Calculated properties

## scandium gallium nitride (Sc$_3$GaN$_4$) (space group P-6m2)
MACE-MPA-0 (machine-learned potential) results
frequency of the lowest Γ-point optical mode (negative values denote imaginary frequencies): 142.2 1/cm

## chromium cobalt germanide (CrCo$_2$Ge) (space group P4/mmm), (110) in-plane biaxial strain of +0.8%
OFR2 results
total magnetic moment per atom: 1.00 μB/atom

## C$_6$H$_8$N$_2$O$_3$ (space group C2/c), 3 GPa
HSE06+D3(BJ) results
cell volume per atom: 7.8 Å³ per atom
observed: C6H8N2O3 (C2/c) at ambient pressure: volume 9.15 Å³/atom (120 K, diffraction)

## intermetallic W$_5$Mo (space group P4/mmm)
GGA-PBEsol results
electronic density of states near the Fermi level (within about 0.2 eV): 0.496 states/eV per atom

## iron cobalt silicide (FeCoSi) (space group Pnma), (010) in-plane biaxial strain of +1.2%
GGA-PBEsol results
maximum first-shell Co–neighbour separation r$_{max}$: 2.744 Å
out-of-plane strain ε$_⊥$ for the (010) orientation: -0.925 %

## sodium manganese vanadium fluoride (NaMnVF$_6$) (space group P312)
HSE results
maximum atom-resolved spin moment: 4.646 μ_B

## magnesium lutetium oxide (MgLu$_2$O$_4$) (space group Cmce)
r²SCAN results
effective mass of electrons: 0.38 m_e

## Hf$_2$TiS$_4$Se$_2$ (space group Cm), (001) in-plane biaxial strain of +0.5%
MACE-MPA-0+D3(BJ) (machine-learned potential) results
cell volume per atom: 21.6 Å³ per atom

## yttrium scandium bismuth sulfide (Y$_2$ScBiS$_6$) (space group C2/m)
SevenNet-0 (machine-learned potential) results
VRH shear modulus G: 28.22 GPa
Hill-averaged Young's modulus: 73.60 GPa
Poisson's ratio (Hill): 0.304
v$_L$ (polycrystal): 4.695 km/s
transverse sound velocity v$_t$ of the polycrystalline aggregate: 2.491 km/s
elastic-constant Debye temperature T$_D$: 292.3 K

## potassium hafnium sulfide (KHfS$_2$) (space group R-3m)
PBEsol+SOC results
calculated VBM–CBM gap: 0.00 eV

## Rb$_2$PbBr$_2$I$_2$ (space group I4/mmm)
vdW-DF3-opt2 results
bulk modulus: 16 GPa

## Mn14RuCo (space group P4/mmm)
MACE-MPA-0 (machine-learned potential) results
cell volume per atom: 11.4 Å³ per atom

## hafnium aluminum gallium nitride (Hf$_6$AlGaN) (space group F-43m)
PET-OMat-S (machine-learned potential) results
bulk modulus: 132 GPa

## HfTi2Te6 (space group P-31m), P-31m order with 33% unlike pairs
HSE06+D3(BJ) results
remark: doubtful: it includes the strain energy of another functional's geometry
ΔH$_f$: -0.84 eV/atom

## intermetallic CoAgCu$_3$ (space group R3m), (0001) in-plane biaxial strain of -3%
BEEF-vdW results
total magnetic moment per atom: 0.32 μB/atom

## magnesium lanthanum zinc arsenide (Mg$_2$LaZnAs$_3$) (space group P6$_3$/mmc)
PET-OMAD-S+D3(BJ) (machine-learned potential) results
elastic stiffness constant C$_{44}$: 19.53 GPa
Poisson's ratio (Hill): 0.323
v$_L$ (polycrystal): 4.375 km/s
transverse sound velocity v$_t$ of the polycrystalline aggregate: 2.238 km/s
elastic-constant Debye temperature T$_D$: 261.1 K

## tantalum selenide (TaSe$_5$) (space group Cmcm), (100) in-plane biaxial strain of +1%
rVV10 results
calculated VBM–CBM gap: 0.00 eV

## yttrium gallium tin silicide (YGaSnSi) (space group P4/mmm), (110) in-plane biaxial strain of +2%
r²SCAN results
out-of-plane strain ε$_⊥$ for the (110) orientation: -1.102 %

## intermetallic Co$_2$PdFe$_4$ (space group I4mm), (110) in-plane biaxial strain of -0.8%
GGA-PBEsol results
cell volume per atom: 11.5 Å³ per atom

## Cs$_2$SiF$_6$ (space group Fm-3m), +2% biaxial strain in (111), no Poisson relaxation
r²SCAN results
calculated lowest direct bandgap: 7.902 eV

## Mg6SSeTe4 (space group P3m1)
r²SCAN results
cell volume per atom: 30.4 Å³ per atom

## intermetallic Au$_2$InBi (space group P4/mmm), -2.25% [100] uniaxial strain, lateral dimensions fixed
r²SCAN results
average nearest-neighbour interatomic distance: 2.871 Å
min. Au–1NN distance: 2.871 Å
maximum first-shell Au–neighbour separation r$_{max}$: 2.901 Å

## Mg$_2$PN$_3$ (space group Cmc2$_1$)
RS-DDH results
calculated VBM–CBM gap: 5.76 eV
observed: band gap 5.3 eV (powder, N K-edge X-ray emission and absorption spectroscopy)

## orthorhombic PdGe, 5 GPa
r²SCAN results
cell volume per atom: 15.6 Å³ per atom
observed: PdGe (Pnma) at ambient pressure: volume 15.75 Å³/atom (diffraction)

## yttrium scandium gallium nitride (YScGa$_2$N$_4$) (space group R3m), keeping the YScIn$_2$N$_4$ lattice
GGA-PBEsol results
remark: doubtful: a control may not isolate what it is meant to, or may not be quite as described
effective mass of electrons: 0.32 m_e

## intermetallic NbMo$_7$ (space group P4/mmm)
revTPSS results
calculated VBM–CBM gap: 0.00 eV

## Hf$_4$ZrS$_6$Se$_4$ (space group P3m1)
HSE06+D3 results
calculated lowest direct bandgap: 2.046 eV

## SnGeSTe (space group Pm), +3% [010] uniaxial strain, lateral dimensions fixed
r2SCAN+rVV10 results
effective mass of electrons: 0.26 m_e

## anti-CdI2-type Ti$_2$O (space group P-3m1), shear strain of +4.5% between the [0001] and [1-100] directions
PBEsol+DMFT results
maximum dynamically screened moment of a d shell in the paramagnetic state: 0.059 μ_B
largest unscreened (instantaneous) d-shell local moment: 1.575 μ_B
quasiparticle mass enhancement 1/Z: 1.221

## Ni5In2 (space group Cccm), -1.5% biaxial strain in the (001) plane
r²SCAN results
electronic density of states near the Fermi level (within about 0.4 eV): 0.894 states/eV per atom
strain energy: 4.625 meV/atom
average of the two in-plane principal stresses (tension taken as positive): -3.890 GPa

## YPt2Sn (space group P63/mmc), -3% uniaxial strain along [1-100]
r²SCAN results
calculated VBM–CBM gap: 0.00 eV

## intermetallic FeMg$_2$Al$_3$Ga$_3$ (space group P-62m)
GGA-PBEsol results
ΔH$_f$: -0.02 eV/atom